Simulation summary

| Compound | Symmetry | System | Theory | Remark | Result | measured |
|---|---|---|---|---|---|---|
| In2SSe2 | Cm | - | DFT-LDA | - | volume 26.3 Å³/atom | - |
| Rh3In | Pm-3m | - | rev-vdW-DF2 | without LO-TO splitting | highest zone-center phonon 219 cm-1 | - |
| LaZnPO | R-3m | - | DD-RSH-CAM | - | calculated band gap 2.22 eV | LaZnPO (P4/nmm): band gap 1.5 eV (approximate) |
| Zr3GeO8 | P-43m | - | HSE | - | volume 10.7 Å³/atom | Zr3GeO8 (I-42m): volume 10.91 Å³/atom (diffraction) |
| Cd2BeZnS3Se | Pm | - | mBJ | - | electron effective mass 0.27 m_e | - |
| Mg2LaAgF8 | I4/mmm | - | GGA-PBEsol | - | static dielectric constant 14.4 | - |
| LaAg2GeSi | I4mm | ε_biax = +2.4% in the (001) plane, all other strains zero | GGA-PBEsol | - | density of states within about 0.2 eV of the Fermi level 0.279 states/eV per atom; energy relative to the unstrained cell 14.61 meV/atom; mean in-plane stress, positive in tension 4.612 GPa | - |
| MgCd2S2Se | I-4m2 | +0.8% biaxial strain in the (001) plane | r²SCAN | - | volume 25.6 Å³/atom | - |
| SrAuZn2Si | Fmm2 | - | DFT-LDA | - | volume 18.8 Å³/atom | - |
| ScRh3B2 | P6/mmm | - | HSE | - | volume 12.4 Å³/atom | - |
| Y2Cu2Zn | Immm | - | r²SCAN | - | density 6.290 g/cm³; mean distance to the nearest neighbour 2.674 Å; lattice constant a 4.259 Å; lattice constant b 5.529 Å; lattice constant c 8.303 Å; mean distance from the Cu site to its 10 nearest neighbours 2.851 Å | - |
| SnFBr | C2/m | at 8 GPa | r²SCAN+rVV10 | without LO-TO splitting | highest zone-center phonon 288 cm-1 | - |